- NaSc3Ga4Hf2N10 (#160), interstitial He (He_i): DFT (r2SCAN) binding energy Eb of one inserted He atom -0.89 eV
- Mg2In12Sn10PTe23 (#44): r²SCAN+rVV10 theoretical energy gap 0.00 eV
- Ti17Ru31Ge16 (I-43m): DFT (r2SCAN) mean atomic volume 13.8 Å³/atom
- Lu2RuAl (Fm-3m): DFT (r2SCAN) mean atomic volume 19.8 Å³/atom
- CaMn2P2 (#164): DFT (r2SCAN) shear modulus G 47 GPa, elastic modulus (E) 113 GPa
- CdZnS2 (#33): DFT (r2SCAN) heat of formation -0.89 eV per atom
- CsRb5BaBi4Zr4O18 (P2/m): DFT (r2SCAN) mass per unit volume 6.11 g/cm3, decomposition energy (negative if stable) 40 meV/atom, cohesive energy (E_coh) 5.10 eV per atom
- Y3AlThGe3O14 (#166): DFT (r2SCAN) heat of formation -3.01 eV per atom
- MgSnO3 (Pnma): hybrid DFT (HSE06) theoretical Eg^dir 4.09 eV, mass per unit volume 5.81 g/cm3, decomposition energy (negative if stable) 82 meV/atom
- CsNaZnGeP4 (#82): r²SCAN+rVV10 magnetic moment 0.00 μB per atom
- zinc-blende MgTe: HSE06+D3 theoretical Eg^dir 3.52 eV, mass per unit volume 3.93 g/cm3; vs measured: band gap = 3.5 eV (quoted in the Experimental column of Table 1); MgTe (phase not stated): density = 3.86 g/cm³
- YPd4Cu (#139): DFT (r2SCAN) mean atomic volume 15.9 Å³/atom
- K2Na2GaVN4 (#14): DFT (r2SCAN) incompressibility 60 GPa
- Hf2N (#58): DFT (r2SCAN) heat of formation -1.35 eV per atom
- GaN (P63/mmc): DFT (r2SCAN) mean atomic volume 11.2 Å³/atom; vs measured: GaN (P63mc): volume = 11.52 Å³/atom (diffraction)
- CrTi23O48 (#8): r²SCAN+U mean atomic volume 11.9 Å³/atom
- KYCdSeS2 (#160): r²SCAN+rVV10 mass per unit volume 4.00 g/cm3, decomposition energy (negative if stable) 27 meV/atom, cohesive energy (E_coh) 4.26 eV per atom
- Zn5S3F4 (P-4m2): r²SCAN+rVV10 shear modulus G 20 GPa, elastic modulus (E) 56 GPa
- LiAgCl2 (R-3m): DFT (r2SCAN) magnetic moment 0.00 μB per atom
- Mn2Os3Si (#71), (011) facet: DFT (r2SCAN) E_surf 3.11 J m-2
- YGe3 (#63): DFT (r2SCAN) mass per unit volume 6.16 g/cm3, decomposition energy (negative if stable) 43 meV/atom, cohesive energy (E_coh) 4.41 eV per atom, electronic density of states at the Fermi level N(EF) 0.30 per eV per atom
- inverse spinel NiGa2O4 (#74): r²SCAN+U mass per unit volume 6.16 g/cm3, decomposition energy (negative if stable) 6 meV/atom
- W3CoB3 (#63): revTPSS theoretical energy gap 0.00 eV
- CuFeS2 (Pna21), (100) surface, slab: large: the study of adsorption in HSE06+D4 (starting from r²SCAN's structures) adsorption energy E_ads of CO calculated using HSE06 with the D4 dispersion correction -0.71 eV